Formula  Symmetry  System  observed  Theory  Result
Mn2TmGe2  I4/mmm, No. 139  -1.5% biaxial strain in the (110) plane  -  HSE06  magnetic moment per atom 1.82 μB per atom
Sn2Mn3  Pnma, No. 62  +3.6% shear strain between [100] and [010]  unstrained Sn2Mn3 (Pnma): ordered moment 3 μB (powder, for Mn, neutron diffraction at low temperature)  HSE06  near-Fermi-level density of states (DOS, window half-width ≈ 0.4 eV) 0.347 states/eV per atom; spin polarisation near the Fermi level -10.16 %; maximum local spin moment 4.372 μB